LaLiSTe in R-3m / DFT (PBEsol) / volume 26.7 Å^3/atom
ZrMoS4 in Pm / DFT (LDA) / volume 18.2 Å^3/atom
c-Zr3N4 in I-43d, +1% biaxial strain in the (110) plane / r2SCAN+D3(BJ) / volume 11.1 Å^3/atom [measured: unstrained Zr3N4 (I-43d): volume 10.94 Å³/atom (diffraction)]
Sc3Zn2In in P4/mmm / DFT (PBEsol) / volume 19.2 Å^3/atom
LaFAt2 in R3m / DFT (LDA) / volume 31.3 Å^3/atom
CaAg2Ge2 in I4/mmm, +2% uniaxial strain along [110] / PET-MAD-S 1.6 (machine-learned potential) / volume 20.5 Å^3/atom [measured: unstrained CaAg2Ge2 (I4/mmm): volume 20.49 Å³/atom (diffraction)]
LiO in C2/m, at 1.5 GPa / DFT (r2SCAN) / volume 8.6 Å^3/atom [measured: LiO (P63/mmc) at ambient pressure: volume 8.47 Å³/atom (diffraction)]
GaSH in P-6m2 / SG4 / volume 11.6 Å^3/atom
LiYRhP in F-43m / DFT (PBEsol) / volume 15.1 Å^3/atom
cubic CsCdCl3 in Pm-3m / DFT (r2SCAN) / volume 29.1 Å^3/atom [measured: volume 28.12 Å³/atom (diffraction)]
Zn2SnO4 in I-42m / PET-OMat-S (machine-learned potential) / volume 15.1 Å^3/atom
CdHg3SeTe3 in Amm2 / r2SCAN+SOC / volume 33.6 Å^3/atom